Task: estimate the r2SCAN result for Cs2IBr (space group R-3m).
Answer: volume 53.7 Å³/atom

Task: estimate the MACE-MPA-0 (machine-learned potential) result for CsCl-type SiCo (remark: doubtful: the cell is unstable against strain in DFT).
Answer: bulk modulus 264 GPa
Experimentally, SiCo (P213) has a bulk modulus of 207 GPa.

Task: estimate the LAK result for orthorhombic Sn3SSe2 (space group Immm).
Answer: volume 28.5 Å³/atom

Task: estimate the PBE result for monoclinic ordered Ga0.75Al0.25P0.5As0.5 (space group Cm) (+1.5% [001] uniaxial strain).
Answer: lattice constant a 13.14 Å, lattice constant b 3.961 Å, lattice constant c 6.989 Å, density 4.151 g/cm³, mean distance to the nearest neighbour 2.418 Å and shortest distance from Al to its first shell of neighbours 2.389 Å

Q: What does r2SCAN give for rhombohedral CoPt2NiSi2 (space group R-3m) (remark: doubtful: it includes the strain energy of another functional's geometry)?
A: The energy of formation is -0.24 eV/atom.

Task: estimate the PBEsol result for ScTaO4 (space group Cmmm).
Answer: calculated smallest direct gap 2.493 eV

Task: estimate the HSE06@PBE result for trigonal ordered In0.5Al0.5N (space group P3m1).
Answer: calculated band gap 2.06 eV
In experiments on In0.5Al0.5N (alloy, wurtzite, P63mc), the optical gap is 2.56 eV (film, sputtered on sapphire, degenerate n-type 10^20-10^21 cm-3, Burstein-Moss shifted).

Task: estimate the r2SCAN result for rhombohedral ordered InTe0.5S0.5 (space group R-3m).
Answer: lattice constant a 4.216 Å, lattice constant c 20.41 Å, density 6.171 g/cm³ and mean distance to the nearest neighbour 2.924 Å

Task: estimate the LDA result for rhombohedral Ge3Bi2Te6 (space group R3m) (+1% (0001) biaxial strain).
Answer: calculated band gap 0.00 eV
Measurements on unstrained Ge3Bi2Te6 (R-3m) find a band gap of 0.24 eV (0 K, intrinsic conductivity against temperature).

Q: What does PBE+D3(BJ) give for hexagonal VNbSe4 (space group P-6m2) (+0.8% (0001) biaxial strain)?
A: The volume is 20.5 Å³/atom.

Task: estimate the LDA result for trigonal ScBP2 (space group P3m1).
Answer: density of states at the Fermi level 0.602 states/eV per atom and mean Fermi velocity 2.575 10⁵ m/s

Task: estimate the PBE result for tetragonal Ca2TiSiO6 (space group P4/mmm) (-0.5% [110] uniaxial strain) (remark: doubtful).
Answer: hole mass (harmonic mean over directions) 1.079 m_e

Q: What does LDA give for orthorhombic InGaNSb (space group Pmc2_1) (+2% [001] uniaxial strain)?
A: The volume is 20.9 Å³/atom.

Q: What does PBEsol give for orthorhombic Ba3ZrTi2O9 (space group Amm2)?
A: The calculated band gap is 2.56 eV.

Q: What does rigid-ion Morse (force field) give for tetragonal ordered Ba0.5Sr0.5TiO3 (space group I4mm) (remark: doubtful)?
A: The volume is 12.5 Å³/atom.

Q: What does PET-OMAD-S (machine-learned potential) give for hexagonal ordered FeS0.5Se0.5 (space group P-6m2) (pressure: 6 GPa)?
A: The volume is 12.3 Å³/atom.

Task: estimate the LDA result for orthorhombic AgInClBr (space group Amm2).
Answer: calculated smallest direct gap 1.666 eV

Task: estimate the PBEsol result for monoclinic ordered SnS0.5Se0.25Te0.25 (space group C2/m) (+1% (100) biaxial strain, out-of-plane dimension fixed).
Answer: calculated band gap 0.00 eV

Q: What does PBE give for tetragonal SbGaAs2 (space group P-4m2)?
A: The calculated band gap is 0.00 eV.

Q: What does optB88-vdW give for rhombohedral CuSbSe2 (space group R3m)?
A: The calculated band gap is 0.00 eV.
As measured, CuSbSe2 (Pnma) has an optical gap of 1.05 eV.

Task: estimate the revPBE result for cubic LuIn3 (space group Pm-3m).
Answer: volume 25.2 Å³/atom
In experiments on it, the volume is 23.59 Å³/atom (diffraction).

Q: What does PBE give for C15 ZrZn2 (space group Fd-3m)?
A: The density of states at the Fermi level is 1.600 states/eV per atom, the shear modulus (Hill average) is 53.95 GPa, the Young's modulus (Hill average) is 138.1 GPa, the elastic constant C11 is 175.1 GPa, the elastic constant C12 is 69.29 GPa and the elastic constant C44 is 54.66 GPa.

Task: estimate the revPBE result for 3R-CuAlO2 (remark: doubtful).
Answer: hole mass (harmonic mean over directions) 2.317 m_e
In the lab, CuAlO2 (R-3m) shows a hole mass of 0.6 m_e (delafossite 3R, single crystal, in the basal plane, 300 K, ARPES).

Q: What does LDA give for tetragonal BaCuSF (space group P4/nmm)?
A: The lowest optical phonon at the zone centre (negative if imaginary) is 57.52 cm⁻¹, the mean electronic relative permittivity is 5.854 and the long-wavelength refractive index (mean over directions) is 2.420.

Q: What does MACE-MPA-0 (machine-learned potential) give for orthorhombic ordered Ba0.5Ca0.5HfO3 (space group Imm2)?
A: The lowest optical phonon at the zone centre (negative if imaginary) is -58.24 cm⁻¹.

Q: What does LAK give for rhombohedral Fe3TeO6 (space group R-3) (remark: not the ground state)?
A: The density of states within about 0.4 eV of the Fermi level is 0.267 states/eV per atom, the spin polarisation near the Fermi level is -91.26 % and the largest spin moment on one atom is 3.740 μB.

Q: What does vdW-DF-C09 give for FeCo (space group P-6m2) (on the lattice of TiCo)?
A: The density of states within about 0.2 eV of the Fermi level is 1.252 states/eV per atom, the mean Fermi velocity is 2.568 10⁵ m/s, the spin polarisation near the Fermi level is -68.98 % and the largest spin moment on one atom is 2.779 μB.
When unstrained FeCo (Pm-3m) is measured, the ordered moment is 2.8 μB (for Fe, ordered alloy, approximate, neutron diffraction and magnetization).

Task: estimate the LDA result for tetragonal ordered Hf0.5Ti0.5O2 (space group P-4m2).
Answer: calculated band gap 2.37 eV
Experimentally, Hf0.5Ti0.5O2 (orthorhombic, Pbcn) has an optical gap of 3.42 eV (film, annealed, indirect allowed transition, XPS Hf:Ti 0.38:0.62, optical absorption).

Task: estimate the PBEsol result for tetragonal ordered Cs0.5Li0.5AuCl3 (space group I-4m2) (pressure: 1.5 GPa).
Answer: volume 25.9 Å³/atom

Task: estimate the HSE06@PBE result for trigonal ordered Ga0.5Al0.5N (space group P3m1) (+4.5% (0001) biaxial strain).
Answer: calculated smallest direct gap 3.432 eV

Q: What does PBEsol give for hexagonal LuGaO3 (space group P6_3/mmc)?
A: The mean electron mass is 0.30 m_e.

Q: What does MACE-MPA-0+D3(BJ) (machine-learned potential) give for CuPt-ordered GaP0.5As0.5 (+1.5% [11-20] uniaxial strain) (remark: without LO-TO splitting)?
A: The top optical phonon is 347 cm-1.